First-principles data

We ran DFT (LDA) on Ga4Sb3N [Pm-3m] and found that its V/N is 19.9 Å^3/atom. When Cd3Zn2S3Te2 [I-4m2] is calculated with PET-OMAD-S (machine-learned potential), the V/N is 25.9 Å^3/atom. We ran PET-MAD-S 1.6 (machine-learned potential) on HfZn3AlGa2 [P1] and found that its V/N is 17.8 Å^3/atom. When HfTiTa2Si8 [P2] is calculated with DFT-PBEsol, the V/N is 14.6 Å^3/atom. When SrLiP [P6_3/mmc] is calculated with PET-OMat-S (machine-learned potential), the V/N is 22.3 Å^3/atom. When Lu6IrTeSe [P-62c] is calculated with DFT-r2SCAN, the V/N is 24.0 Å^3/atom. When BiSF [P3m1] is calculated with r2SCAN+D3(BJ), the V/N is 20.1 Å^3/atom. We ran SevenNet-l3i5+D3(BJ) (machine-learned potential) on TeP2O6F2 [P-3] and found that its V/N is 14.4 Å^3/atom. When Cs3Rb2AuBiSb [R3m] is calculated with DFT-r2SCAN, the V/N is 44.5 Å^3/atom. We ran HSEsol on Bi-IV [Cmce] (-1% uniaxial strain along [010]) and found that its V/N is 30.4 Å^3/atom. Experiment gives unstrained Bi (R-3m) a volume of 35.38 Å³/atom (diffraction). We ran DFT-PBEsol on K2HfTaO6 [P4/mmm] and found that its V/N is 13.4 Å^3/atom. We ran BEEF-vdW on Sc4Sb2BiP [P-3m1] and found that its V/N is 24.5 Å^3/atom. We ran DFT-PBEsol on YNi2Ga [P6_3/mmc] (-1.5% equibiaxial strain in (0001)) and found that its V/N is 15.6 Å^3/atom. When Sc2InAl2N5 [P-1] is calculated with DFT-PBEsol, the V/N is 10.4 Å^3/atom. We ran DFT-PBEsol on β-moly disilicide [P6_222] (uniaxial [0001] strain of -3%) and found that its V/N is 13.1 Å^3/atom. Experimentally, unstrained MoSi2 (I4/mmm) has a volume of 13.42 Å³/atom (diffraction). We ran DFT-PBEsol on YSc2InN [P4/mmm] (-1.5% equibiaxial strain in (100)) and found that its V/N is 18.3 Å^3/atom.